Within PBE, NbTa<sub>3</sub>O<sub>10</sub> [#25] (biaxial ε<sub>∥</sub> = +1%, (001) plane) is found to have a largest Ta–ligand distance in the first coordination shell of 2.459 Å and a strain perpendicular to the (001) plane of -0.596 %.

CdBa<sub>2</sub>B<sub>6</sub>O<sub>12</sub> [#148] was studied in PBE, where its orientationally averaged effective hole mass (harmonic average) equals 2.442 mₑ.

In3BN4 [P3m1] was studied in LDA, where its frequency of the lowest Γ-point optical mode (negative values denote imaginary frequencies) equals -272.2 cm⁻¹.

Within PBEsol, Ti<sub>3</sub>HfO<sub>8</sub> [#115] is found to have a lattice parameter a of 3.830 Å, a c of 9.794 Å, a crystal density of 5.203 g/cm^3 and an average nearest-neighbor distance of 1.962 Å.

MgZn2-type Re<sub>2</sub>Sc was studied in PBE, where its formation energy per atom equals -0.3 eV/atom.

InSbSTe<sub>2</sub> [#160] (lattice fixed to that of BiSbSTe<sub>2</sub>) was studied in HSEsol, where its calculated energy gap equals 0.0 eV.

Ti<sub>2</sub>EuBa<sub>4</sub>N<sub>6</sub> [#2] was studied in PBE+U, where its formation energy per atom equals -1.2 eV/atom.

Within WC, V<sub>5</sub>B<sub>2</sub>Si T2 phase is found to have an electronic DOS in a window of about ±0.4 eV centered on the Fermi energy of 0.483 states/eV per atom.

Within PBE, Sc2TaVAl2As2 [Pm] (at 6 GPa) is found to have an electronic DOS in a window of about ±0.2 eV centered on the Fermi energy of 0.323 states/eV per atom.

Within HSE06@PBE, Ge6SSe2Te3 [C2] (+0.5% biaxial strain in the (001) plane) is found to have a calculated energy gap of 0.6 eV.

AgCl [P63mc] was studied in PBE+D3(BJ), where its calculated energy gap equals 1.2 eV. When AgCl (rock-salt, Fm-3m) is measured, the band gap is 3.2 eV (300 K, indirect).

B2 CoFe [#221] was studied in rev-vdW-DF2, where its electronic DOS in a window of about ±0.2 eV centered on the Fermi energy equals 0.805 states/eV per atom, its ⟨v<sub>F</sub>⟩ equals 3.545 10⁵ m/s, its spin polarization near E<sub>F</sub> equals -60.07 % and its maximum site-projected spin moment equals 2.723 μB. In experiments on it, the ordered moment is 2.9 μB (for Fe).

Within LDA, Ga4Te2SeS [P3m1] is found to have a calculated energy gap of 0.4 eV.

In<sub>4</sub>Au [#68] (biaxial ε<sub>∥</sub> = -2%, (010) plane) was studied in r2SCAN (remark: doubtful), where its ΔE vs. the undeformed cell equals 3.107 meV per atom.

tetragonal caesium superoxide ((001) in-plane biaxial strain of +2%, no out-of-plane cell relaxation) was studied in r2SCAN (remark: without LO-TO splitting), where its highest phonon wavenumber at q = 0 (without LO–TO splitting) equals 1207 cm⁻¹. Experimentally, unstrained CsO2 (I4/mmm) has a highest zone-centre phonon of 1136 cm⁻¹ (single crystal, Raman).

Within PBE, HfSi<sub>2</sub>O<sub>6</sub> [#21] (shear strain of +3% between the [001] and [100] directions) is found to have an electron effective mass of 0.58 mₑ.

MoSTe [#186] was studied in r²SCAN+D3(BJ)-ATM+SOC, where its polycrystalline shear modulus in the Voigt-Reuss-Hill approximation equals 35.41 GPa, its VRH Young's modulus equals 85.67 GPa, its C11 equals 173.2 GPa, its C12 equals 40.95 GPa and its C13 equals 11.61 GPa.

GaIn<sub>2</sub>AlAs<sub>4</sub> [#111] (-0.8% uniaxial strain parallel to [001]) was studied in rSCAN, where its orientationally averaged effective hole mass (harmonic average) equals 0.121 mₑ.

Pt<sub>2</sub>TiSe<sub>6</sub> [#164] (+2.4% uniaxial strain parallel to [1-100]) was studied in PBE+D3(BJ), where its mean transverse strain ε<sub>trans</sub> equals -0.802 %.

Ga<sub>3</sub>In<sub>2</sub>P<sub>5</sub> [#160] was studied in PET-OMat-S (machine-learned potential), where its frequency of the lowest Γ-point optical mode (negative values denote imaginary frequencies) equals 44.02 cm⁻¹.

VWSe<sub>4</sub> [#187] was studied in rev-vdW-DF2, where its cell volume per atom equals 20 Å^3/atom.

Within PBE+D3(BJ), MoZrS<sub>4</sub> [#187] (ε = +1.5% along [11-20], all other strain components zero) (remark: doubtful) is found to have an electronic DOS in a window of about ±0.2 eV centered on the Fermi energy of 0.173 states/eV per atom.

cubic lanthanum aluminum oxide [#221] was studied in HSE06, where its calculated energy gap equals 4.8 eV. In the lab, LaAlO3 (perovskite) shows a band gap of 5.6 eV (d-state bandgap).

AlB2P2N [P3m1] was studied in PBE, where its formation energy per atom equals -0.1 eV/atom.

Within HSE06@PBE, K<sub>3</sub>TeF [#221] (biaxial ε<sub>∥</sub> = -1.2%, (001) plane) is found to have a calculated minimum direct band gap of 3.440 eV.

Within PET-OMat-S (machine-learned potential), CsCl-type ruthenium monoaluminide is found to have a polycrystalline shear modulus in the Voigt-Reuss-Hill approximation of 95.86 GPa, a VRH Young's modulus of 247.1 GPa, a C11 of 282.3 GPa, a C12 of 151.2 GPa, a C44 of 123.6 GPa and a Poisson's ratio from the Hill-averaged bulk and shear moduli of 0.289. In the lab, it shows a shear modulus of 106 GPa (polycrystal, experimental column of Table 8), a Young's modulus of 267 GPa (B2) and a Poisson's ratio of 0.28 (polycrystal, experimental column of Table 8).

Within PBE, GeSb2Se4 [I-4m2] (at 0.5 GPa) is found to have a lattice parameter a of 5.715 Å, a c of 11.29 Å, a crystal density of 5.694 g/cm^3, an average nearest-neighbor distance of 2.827 Å, a d<sub>min</sub>(Se–first shell) of 2.792 Å and a largest Se–ligand distance in the first coordination shell of 2.858 Å.

Cd2Na [P63/mmc] (at 6 GPa) was studied in r2SCAN, where its cell volume per atom equals 20 Å^3/atom.

Within LDA, PdNi<sub>3</sub>Mn<sub>4</sub> [#229] is found to have a lattice parameter a of 5.717 Å, a crystal density of 8.928 g/cm^3, an average nearest-neighbor distance of 2.475 Å, a d<sub>min</sub>(Ni–first shell) of 2.475 Å and a largest Ni–ligand distance in the first coordination shell of 2.475 Å.

TaNbSi2 [Immm] was studied in optB88-vdW, where its calculated energy gap equals 0.0 eV.

Ti<sub>3</sub>HfGe<sub>2</sub>Si<sub>6</sub> [#3] (biaxial ε<sub>∥</sub> = +0.75%, (001) plane) was studied in PBE, where its largest Si–ligand distance in the first coordination shell equals 3.355 Å and its strain perpendicular to the (001) plane equals -0.249 %.

Ge<sub>2</sub>ZrTiO<sub>6</sub> [#160] was studied in PBEsol (remark: doubtful), where its electron effective mass equals 1.43 mₑ.